DFT results

At the r²SCAN+rVV10 level, Zn2(NO3)Cl3 (space group C2) shows an E$_{form}$ of -1.00 eV/atom.

According to DFT-r2SCAN, Sn$_{4}$Sc (space group Cmcm) has an E$_{form}$ of -0.22 eV/atom.

According to r²SCAN+rVV10, PbTe (space group P63/mmc) has an E$_{form}$ of -0.47 eV/atom. In experiments on PbTe (Fm-3m), the formation enthalpy is -70.7 kJ/mol (298 K).

According to DFT-r2SCAN, TaScS$_{4}$ (space group P2/m) has an E$_{form}$ of -1.53 eV/atom.

According to DFT (LDA), Hg$_{3}$Ag$_{2}$Y$_{3}$ (space group P$\bar{6}$2m) has an E$_{form}$ of -0.48 eV/atom.

At the DFT-r2SCAN level, B33 NiZr shows an E$_{form}$ of -0.46 eV/atom. Measurements on NiZr (Cmcm) find a formation enthalpy of -97.1 kJ/mol (powder, calorimetry).

At the DFT-HSE06 level, HgRbGeF$_{6}$ (space group C2/m) shows an E$_{form}$ of -2.42 eV/atom.

At the DFT-r2SCAN level, PbZnBO$_{3}$Br (space group P3) shows an E$_{form}$ of -1.83 eV/atom.

According to DFT-r2SCAN, RuFeNbLu (space group F$\bar{4}$3m) has an E$_{form}$ of -0.13 eV/atom.

According to DFT-r2SCAN, Ca$_{2}$Ge$_{2}$Bi (space group P4/mbm) has an E$_{form}$ of -0.65 eV/atom.

At the r²SCAN+rVV10 level, YInS3 (space group R-3) shows an E$_{form}$ of -1.55 eV/atom.

According to DFT-r2SCAN, GaIr$_{2}$Ge$_{3}$ (space group Cm) has an E$_{form}$ of -0.30 eV/atom.

According to DFT-r2SCAN, dilithium peroxide (Li$_{2}$O$_{2}$) (space group C2/m) has an E$_{form}$ of -1.50 eV/atom. Measurements on Li2O2 (P63/mmc) find a formation enthalpy of -636 kJ/mol, or -1.65 eV/atom (298 K).

According to DFT-r2SCAN, wurtzite aluminium nitride (space group P6$_{3}$mc) has an E$_{form}$ of -1.64 eV/atom. Experimentally, it has a formation enthalpy of -76.5 kcal/mol (298 K).

At the r²SCAN+rVV10 level, CaNbOCl5 (space group P1) shows an E$_{form}$ of -2.21 eV/atom.

At the r²SCAN+rVV10 level, ZrPdSe$_{2}$S$_{2}$ (space group R$\bar{3}$m) (spin-unpolarized) shows an E$_{form}$ of -1.04 eV/atom.